DFT results

[DFT (PBEsol)] Bi2FeNiO6 [R3], uniaxial strain ∥ [0001]: +0.75%: magnetic moment = 0.40 μB/atom
[SevenNet-l3i5 (machine-learned potential)] copper indium sulfide [R-3m]: formation energy = -0.31 eV/atom [observed: CuInS2 (I-42d): formation enthalpy -221.7 kJ/mol, or -0.5744 eV/atom]
[DFT (PBEsol)] Y2In2AlN5 [R-3m], +3% (0001) biaxial strain: lattice constant a = 3.401 Å, lattice constant c = 38.73 Å, density = 6.477 g/cm³, mean distance to the nearest neighbour = 2.334 Å, shortest distance from N to its first shell of neighbours = 2.251 Å, longest distance from N to its first shell of neighbours = 2.395 Å
[hybrid DFT (HSE06)] spinel cobalt orthotitanate [Fd-3m]: magnetic moment = 0.86 μB/atom
[DFT (PBE)] ordered RuGe0.25Si0.75 [R3]: volume = 13.7 Å³/atom
[DFT (r2SCAN)] MgCd2ZnS4 [P3m1], -1% uniaxial strain along [1-100]: hole mass (harmonic mean over directions) = 0.537 m_e, energy relative to the unstrained cell = 0.462 meV/atom, uniaxial stress, positive in tension = -0.559 GPa
[DFT (PBE)] Ba2HfNbO6 [P4/mmm]: bulk modulus = 161 GPa
[SevenNet-l3i5 (machine-learned potential)] ordered Hf0.75Zr0.25O2 [P1]: shear modulus (Hill average) = 89.85 GPa, Young's modulus (Hill average) = 233.0 GPa, Poisson's ratio (Hill average) = 0.297, longitudinal speed of sound in a polycrystal = 5.932 km/s, transverse speed of sound in a polycrystal = 3.190 km/s, elastic Debye temperature = 465.4 K
[mBJ] vacancy-ordered double perovskite cesium tin(IV) iodide: computed smallest direct gap = 0.804 eV
[rVV10] WNBr [P-6m2]: density of states within about 0.2 eV of the Fermi level = 0.821 states/eV per atom
[r²SCAN+rVV10] Ga4TeSe2S [P3m1]: volume = 25.2 Å³/atom
[PBE+D3(BJ)] tungsten trisulfide [P4/nmm]: lattice constant a = 6.311 Å, lattice constant c = 5.704 Å, density = 4.094 g/cm³, mean distance to the nearest neighbour = 2.217 Å, shortest distance from W to its first shell of neighbours = 2.124 Å, longest distance from W to its first shell of neighbours = 2.310 Å
[DFT (PBEsol)] MoSeTe, ultrathin sheet, both in-plane lattice constants changed by +3.6%: electron effective mass = 0.47 m_e
[DFT (PBE)] hexagonal diamond Si [P63/mmc]: shear modulus (Hill average) = 61.79 GPa, Young's modulus (Hill average) = 150.5 GPa, elastic constant C11 = 181.8 GPa, elastic constant C12 = 48.94 GPa, elastic constant C13 = 33.34 GPa [observed: Si (Fd-3m): shear modulus 65.97 GPa (298 K, quasi-isotropic); Si (diamond cubic, Fd-3m): Young's modulus 179 GPa (298 K)]
[DFT-LDA] ordered Ru2Ge0.5Si0.5 [P-6m2]: density of states within about 0.2 eV of the Fermi level = 1.535 states/eV per atom, largest spin moment on one atom = 0.000 μB
[MACE-MPA-0 (machine-learned potential)] TiSiC2 [P63mc]: formation energy = -0.12 eV/atom
[RPBE] BaCu2As2 [C2/m]: density of states within about 0.2 eV of the Fermi level = 0.440 states/eV per atom
[DFT (r2SCAN)] LuInGa2O6 [R3] (remark: doubtful: it includes the strain energy of another functional's geometry): formation energy = -2.41 eV/atom
[PET-OMat-S (machine-learned potential)] zinc germanium nitride [R3m]: volume = 12.0 Å³/atom [observed: ZnGeN2 (Pna21): volume 11.40 Å³/atom (diffraction)]
[DFT (PBEsol)] Zr2N2S [P63/mmc]: electron effective mass = 0.42 m_e
[MACE-MPA-0 (machine-learned potential)] SrCuOSe [Cmcm]: formation energy = -1.33 eV/atom
[rev-vdW-DF2] Sn2MgO3 [P4/nmm], -1.5% (001) biaxial strain: volume = 17.3 Å³/atom
[BLYP] FePd2Pt [Fmmm], spins alternating (001) planes: density of states within about 0.4 eV of the Fermi level = 0.958 states/eV per atom, largest spin moment on one atom = 3.195 μB
[DFT (PBE)] Cd2ZnS2Se [Imm2]: computed smallest direct gap = 1.028 eV
[DFT (PBE)] MnS [Cmc21], +4.5% shear strain between [100] and [010]: magnetic moment = 0.00 μB/atom
[optB88-vdW] Al2AsSb [R3m]: hole mass (harmonic mean over directions) = 0.192 m_e, shear modulus (Hill average) = 34.71 GPa, Young's modulus (Hill average) = 86.17 GPa, elastic constant C11 = 106.6 GPa, elastic constant C12 = 31.79 GPa
[DFT-LDA] HfSnS3Se [P3m1]: volume = 21.8 Å³/atom
[DFT (PBE)] V2GeSn [R3m]: formation energy = 0.45 eV/atom
[DFT (PBEsol)] Mg2AuAg [Fm-3m]: computed band gap = 0.00 eV
[DFT (PBEsol)] Ag3AsSe3 [R3c]: lattice constant a = 11.34 Å, lattice constant c = 8.376 Å, density = 6.790 g/cm³, mean distance to the nearest neighbour = 2.493 Å, shortest distance from As to its first shell of neighbours = 2.453 Å, longest distance from As to its first shell of neighbours = 2.453 Å [observed: a = 11.299, c = 8.759 Å (diffraction)]
[PBE+U] EuTiB3 [P21/m]: volume = 12.3 Å³/atom
[DFT (PBE)] PZT 50/50 [P4mm]: hole mass (harmonic mean over directions) = 0.571 m_e